{"compound": "TiNbCN", "space_group": "R3m, rhombohedral", "method": "r²SCAN", "volume [Å³/atom]": 10.4}
{"compound": "CsCuF3", "space_group": "I4/mcm", "method": "r²SCAN+rVV10", "volume [Å³/atom]": 15.8}
{"compound": "Sr₂NiSi₃", "space_group": "P6/mmm, hexagonal", "method": "r²SCAN", "volume [Å³/atom]": 22.2}
{"compound": "MnP-type molybdenum monoarsenide", "method": "r²SCAN+rVV10", "volume [Å³/atom]": 16.1}
{"compound": "BiCdO₂Br", "space_group": "Cmcm, orthorhombic", "method": "r²SCANh", "volume [Å³/atom]": 19.3}
{"compound": "Co3Rh4Ga", "space_group": "Im-3m", "method": "GGA-PBE", "volume [Å³/atom]": 13.3}
{"compound": "Sc₂Co₃Si", "space_group": "P6₃/mmc, hexagonal", "system": "non-spin-polarized", "method": "r²SCAN", "volume [Å³/atom]": 13.3, "experimental value": "Sc2Co3Si (P63/mmc): volume = 13.96 Å³/atom (diffraction)"}
{"compound": "LiCaP", "space_group": "P4/nmm, tetragonal", "method": "LAK", "volume [Å³/atom]": 19.2}